When MnTcO3 in Pnma is calculated with r²SCAN+U, the shear elastic modulus is 85 GPa and the Young's modulus of elasticity is 224 GPa. When Co13Al11 in P4/mmm is calculated with r2SCAN, the incompressibility is 184 GPa. Experiment gives SbAs (R3m) a band gap of 0 eV (metallic, no gap). When SbAs in P63mc is calculated with HSE06 with spin-orbit coupling, the calculated energy band gap is 0.00 eV. When the (310) face of Cs2AuH2I in P4/mmm is calculated with r²SCAN+rVV10, the specific surface energy is 0.29 J/m^2. We ran HSE06 on Be2AlPN4 in P-4m2 and found that its calculated smallest direct band-gap energy Eg,dir is 2.62 eV and its ρ is 3.26 g cm⁻³. When LiAlW4Si7N16 in R3m is calculated with r2SCAN, the shear elastic modulus is 73 GPa and the Young's modulus of elasticity is 184 GPa. We ran HSE06 on Cs2MgTiTe4 in C2/c and found that its calculated smallest direct band-gap energy Eg,dir is 1.84 eV and its calculated electronic band gap Eg with SOC included is 1.71 eV. We ran r2SCAN on K2C6F in P-3m1 and found that its enthalpy of formation is -0.66 eV per atom. We ran r2SCAN on V4C2P in Cmcm and found that its ρ is 5.76 g cm⁻³, its formation energy ΔEcp relative to the most competing phases is 37 meV atom⁻¹, its E_coh is 6.05 eV per atom and its DOS at EF is 0.62 per eV per atom. We ran r2SCAN on the (10-10) face of TiWRe2 in R-3m and found that its specific surface energy is 3.63 J/m^2. We ran r2SCAN on Hf2TiN in Immm and found that its shear elastic modulus is 90 GPa and its Young's modulus of elasticity is 229 GPa. We ran r2SCAN on Nb2MoSe in P4/nmm and found that its incompressibility is 74 GPa. When KNbO2 in P63/mmc is calculated with HSE06, the volume per atom is 12.5 A^3/atom. When Ni8Pd in I4/mmm is calculated with r2SCAN, the enthalpy of formation is 0.02 eV per atom. We ran isotropic Eliashberg theory in r²SCAN on Sc7Se6S in R-3 (spin-orbit: if heavy) and found that its superconducting transition temperature from isotropic Eliashberg theory is 0.4 K. When Ti8N7 in Fm-3m is calculated with r2SCAN, the volume per atom is 10.1 A^3/atom. When Cu2ZnGe5P8 in P1 is calculated with r²SCAN+rVV10, the ρ is 4.36 g cm⁻³ and the E_coh is 3.84 eV per atom. We ran r²SCAN+rVV10 on Hg2SiTe4 in I-4 and found that its volume per atom is 32.0 A^3/atom. We ran r²SCAN's bands fitted to HSE06's (with spin-orbit coupling) on Cd2AuGaTe4 in I-42m (temperature: 600, bands: hse06, carriers: holes, doping: 19) and found that its input bandgap (HSE06+SOC) is 0.68 eV. We ran r²SCAN+U on MgVO2 in P4/mmm (temperature: 300) and found that its four-phonon scattering fraction for heat-carrying modes at 300 K from the Boltzmann transport equation with r2SCAN+U is 9.8 %, its phonon mean free path at 50% cumulative lattice thermal conductivity at 300 K (BTE, r2SCAN+U) is 39.1 nm and its enhancement of lattice thermal conductivity by isotopic purification at 300 K (r2SCAN+U) is 3.7 %. Measurements on CdAl2S4 (thiogallate, I-4) find a density of 3.06 g/cm³. When CdAl2S4 in Imma is calculated with r2SCAN, the ρ is 2.90 g cm⁻³, the formation energy ΔEcp relative to the most competing phases is 41 meV atom⁻¹ and the E_coh is 3.99 eV per atom. When the (11-20) surface of Ga3AsS3 in R3m is calculated with r2SCAN, the specific surface energy is 0.49 J/m^2. We ran r²SCAN+rVV10 on MgGa2SiAs4 in P2221 and found that its shear elastic modulus is 39 GPa and its Young's modulus of elasticity is 98 GPa. We ran r2SCAN on Mg2GaAsN4 in I-4 and found that its ρ is 4.39 g cm⁻³, its formation energy ΔEcp relative to the most competing phases is 12 meV atom⁻¹ and its E_coh is 4.18 eV per atom.